Calculated properties

Formula  Space group  Case  Functional  Result  experiment
Cr2MnAs  I-4  -  PBE  cell parameter a 9.323 angstrom; cell length c 4.757 angstrom  -
BiSbSeTe2  R3m  -  PBE+D3(BJ)  cell parameter a 4.243 angstrom; cell length c 29.54 angstrom; density ρ 7.193 g/cm3; average nearest-neighbor distance 3.018 angstrom  -
Hf2TaGeO8  Pmm2  -  PBEsol  cell parameter a 3.512 angstrom; unit cell dimension b 3.518 angstrom; cell length c 10.36 angstrom; density ρ 9.578 g/cm3; average nearest-neighbor distance 2.005 angstrom  -
Pb2CoAs2O8  C2/m  -  PBE+U  cell parameter a 12.03 angstrom; unit cell dimension b 5.404 angstrom; cell length c 6.998 angstrom; lattice angle β of the conventional cell 107.1 deg  -
SbAl2PAs2  I-4m2  at 2 GPa  r2SCAN  cell parameter a 3.987 angstrom; cell length c 18.44 angstrom; density ρ 4.039 g/cm3; average nearest-neighbor distance 2.460 angstrom; average of the 4 shortest interatomic distances from the Sb site 2.772 angstrom  -
MnFeNi  I4mm  -  PBE  cell parameter a 2.501 angstrom; cell length c 10.77 angstrom; density ρ 8.356 g/cm3; average nearest-neighbor distance 2.501 angstrom  -
zircon-type LuPO4  -  at p = 5 GPa  PBEsol  cell parameter a 6.713 angstrom; cell length c 5.917 angstrom; density ρ 6.723 g/cm3; average nearest-neighbor distance 1.653 angstrom; minimum first-shell coordination distance d_min of O 1.541 angstrom; longest O–neighbour distance in the first coordination sphere 1.541 angstrom  LuPO4 (I41/amd) at ambient pressure: density 6.53 g/cm³; LuPO4 (zircon, I41/amd) at ambient pressure: a = 6.792, c = 5.955 Å
FeCo2Ni4  R-3m  -  PBEsol  cell parameter a 2.450 angstrom; cell length c 42.31 angstrom; density ρ 9.252 g/cm3; average nearest-neighbor distance 2.443 angstrom  -
2H-WSSe  P63mc  -  PBE+D3(BJ)  cell parameter a 3.215 angstrom; cell length c 12.44 angstrom; density ρ 8.797 g/cm3; average nearest-neighbor distance 2.451 angstrom  -
Pb2ZrHfO6  Pmm2  +2% biaxial strain in the (001) plane  r2SCAN  cell parameter a 4.207 angstrom; unit cell dimension b 8.418 angstrom; cell length c 4.159 angstrom; density ρ 8.796 g/cm3; average nearest-neighbor distance 2.151 angstrom; minimum first-shell coordination distance d_min of Zr 1.983 angstrom  -
ordered Ge1.5Si1.5N4  Pm  -1% isotropic strain within the (100) plane  PBEsol  cell parameter a 7.843 angstrom; unit cell dimension b 2.963 angstrom; cell length c 7.766 angstrom; density ρ 4.370 g/cm3; average nearest-neighbor distance 1.756 angstrom; minimum first-shell coordination distance d_min of N 1.724 angstrom  -
InAlO3  R3  -  PBEsol  cell parameter a 5.098 angstrom; cell length c 14.99 angstrom; density ρ 5.605 g/cm3; average nearest-neighbor distance 1.953 angstrom  -
VMoCo2Si2  P-4m2  at 4.5 GPa  PBE  cell parameter a 3.848 angstrom; cell length c 5.448 angstrom; density ρ 6.607 g/cm3; average nearest-neighbor distance 2.353 angstrom; minimum first-shell coordination distance d_min of V 2.345 angstrom; longest V–neighbour distance in the first coordination sphere 2.345 angstrom  -
Mo6CoCu  Pm-3  -  PBEsol  cell parameter a 4.843 angstrom; density ρ 10.20 g/cm3; average nearest-neighbor distance 2.483 angstrom  -
Dy11Fe4Tl4In5  Cmmm  -  PBE  cell parameter a 14.43 angstrom; unit cell dimension b 21.52 angstrom; cell length c 3.738 angstrom  -
ordered Sn0.5Ge0.25Si0.25  C222  -  PBEsol  cell parameter a 3.010 angstrom; unit cell dimension b 7.621 angstrom; cell length c 7.612 angstrom; density ρ 6.430 g/cm3; average nearest-neighbor distance 2.777 angstrom  -
tetragonal perovskite SrRuO3  I4/mcm  +1.5% isotropic strain within the (001) plane  PBEsol  cell parameter a 5.571 angstrom; cell length c 7.805 angstrom; density ρ 6.490 g/cm3; average nearest-neighbor distance 2.089 angstrom; minimum first-shell coordination distance d_min of Sr 2.544 angstrom; longest Sr–neighbour distance in the first coordination sphere 3.021 angstrom  unstrained SrRuO3 (orthorhombic perovskite, Pnma): density 6518 kg/m³
ordered Si2.5Ge1.5C  I-4m2  +1% isotropic strain within the (001) plane  PBE  cell parameter a 3.606 angstrom; cell length c 25.79 angstrom; density ρ 3.785 g/cm3; average nearest-neighbor distance 2.167 angstrom; minimum first-shell coordination distance d_min of Si 2.054 angstrom; longest Si–neighbour distance in the first coordination sphere 2.333 angstrom  -
CuAu-ordered In0.5Ga0.5P  -  -  PBEsol  cell parameter a 3.988 angstrom; cell length c 5.690 angstrom; density ρ 4.522 g/cm3; average nearest-neighbor distance 2.417 angstrom; minimum first-shell coordination distance d_min of In 2.522 angstrom; longest In–neighbour distance in the first coordination sphere 2.522 angstrom  -
Mo3Ru3Co  R3m  +1.5% isotropic strain within the (0001) plane  PBEsol  cell parameter a 2.740 angstrom; cell length c 45.58 angstrom; density ρ 10.93 g/cm3; average nearest-neighbor distance 2.660 angstrom; minimum first-shell coordination distance d_min of Mo 2.622 angstrom; longest Mo–neighbour distance in the first coordination sphere 2.760 angstrom  -
Sr2ZrTiO6  P4mm  -  PBE  cell parameter a 4.038 angstrom; cell length c 8.292 angstrom; density ρ 5.039 g/cm3; average nearest-neighbor distance 2.110 angstrom  -
NaBa4Bi3O  I4/mcm  +1% uniaxial strain along [001]  PBEsol  cell parameter a 8.682 angstrom; cell length c 17.12 angstrom; density ρ 6.255 g/cm3; average nearest-neighbor distance 2.887 angstrom; minimum first-shell coordination distance d_min of Ba 2.549 angstrom; longest Ba–neighbour distance in the first coordination sphere 2.549 angstrom  -
CsCl-type MgAg  -  at p = 8 GPa  PBEsol  cell parameter a 3.185 angstrom; density ρ 6.792 g/cm3; average nearest-neighbor distance 2.758 angstrom; minimum first-shell coordination distance d_min of Mg 2.758 angstrom; longest Mg–neighbour distance in the first coordination sphere 2.758 angstrom; ΔV/V0 -8.449 %  MgAg (beta', Pm-3m) at ambient pressure: density 6.033 g/cm³ (single crystal, 300 K); MgAg (Pm-3m) at ambient pressure: a = 3.302 Å (diffraction)
Ti2MnOs  Fm-3m  at p = 3 GPa  PBE  cell parameter a 6.063 angstrom; density ρ 10.16 g/cm3; average nearest-neighbor distance 2.625 angstrom; minimum first-shell coordination distance d_min of Mn 2.625 angstrom; longest Mn–neighbour distance in the first coordination sphere 2.625 angstrom; ΔV/V0 -1.400 %  -
RbC8  Fddd  at p = 8 GPa  r2SCAN  cell parameter a 4.908 angstrom; unit cell dimension b 8.502 angstrom; cell length c 20.56 angstrom; density ρ 2.811 g/cm3; average nearest-neighbor distance 1.582 angstrom; minimum first-shell coordination distance d_min of Rb 2.935 angstrom  RbC8 (Fddd): a = 4.95, c = 22.78 Å (on the paper's own axes)
AgCuPdSn  Pm  -  r2SCAN  cell parameter a 5.034 angstrom; unit cell dimension b 4.520 angstrom; cell length c 5.737 angstrom; density ρ 10.09 g/cm3; average nearest-neighbor distance 2.748 angstrom; lattice angle β of the conventional cell 90.23 deg  -
ilmenite (TiFeO3)  -  -  PBEsol  cell parameter a 5.024 angstrom; cell length c 13.87 angstrom; density ρ 4.985 g/cm3; average nearest-neighbor distance 1.922 angstrom; minimum first-shell coordination distance d_min of O 1.896 angstrom; longest O–neighbour distance in the first coordination sphere 2.125 angstrom  a = 5.088, c = 14.093 Å (ilmenite), density 4.7 g/cm³ (ilmenite, specific gravity)
AgNO2  Imm2  -  r²SCAN+D3(BJ)  cell parameter a 3.202 angstrom; unit cell dimension b 6.358 angstrom; cell length c 5.120 angstrom; density ρ 4.902 g/cm3; average nearest-neighbor distance 1.503 angstrom  a = 3.528, b = 6.172, c = 5.181 Å (diffraction, on the paper's own axes), density 4453 kg/m³ (298 K)
MnSe  Pmc21  -2% strain applied along the [100] axis  LDA  cell parameter a 3.868 angstrom; unit cell dimension b 6.661 angstrom; cell length c 6.646 angstrom; density ρ 5.194 g/cm3; average nearest-neighbor distance 2.395 angstrom; minimum first-shell coordination distance d_min of Se 2.395 angstrom  unstrained MnSe (Fm-3m): density 5.45 g/cm³
Zr3C2  P63/mmc  at p = 8 GPa  PBEsol  cell parameter a 3.246 angstrom; cell length c 16.05 angstrom; density ρ 6.750 g/cm3; average nearest-neighbor distance 2.234 angstrom; minimum first-shell coordination distance d_min of C 2.210 angstrom; longest C–neighbour distance in the first coordination sphere 2.332 angstrom  -
CsAuSe  Cmcm  -  PBE  cell parameter a 7.357 angstrom; unit cell dimension b 8.777 angstrom; cell length c 7.347 angstrom; density ρ 5.724 g/cm3; average nearest-neighbor distance 2.864 angstrom; minimum first-shell coordination distance d_min of Se 2.453 angstrom  a = 7.165, b = 8.625, c = 6.862 Å (diffraction, on the paper's own axes)
TiTaW2  P-3m1  +2% strain applied along the [11-20] axis  PBEsol  cell parameter a 4.495 angstrom; cell length c 10.96 angstrom; density ρ 15.28 g/cm3; average nearest-neighbor distance 2.694 angstrom; minimum first-shell coordination distance d_min of Ta 2.691 angstrom; longest Ta–neighbour distance in the first coordination sphere 3.197 angstrom  -